DFT results

crystal & symmetry & system & method & calculated band gap [eV] & experimental value \\
\hline
Ba$_{2}$ZrTiO$_{6}$ & P4/mmm & +0.8% uniaxial strain along [001] & HSE & 3.63 & unstrained Ba2ZrTiO6 (alloy, Pm-3m): band gap = 3.3 eV (diffuse reflectance) \\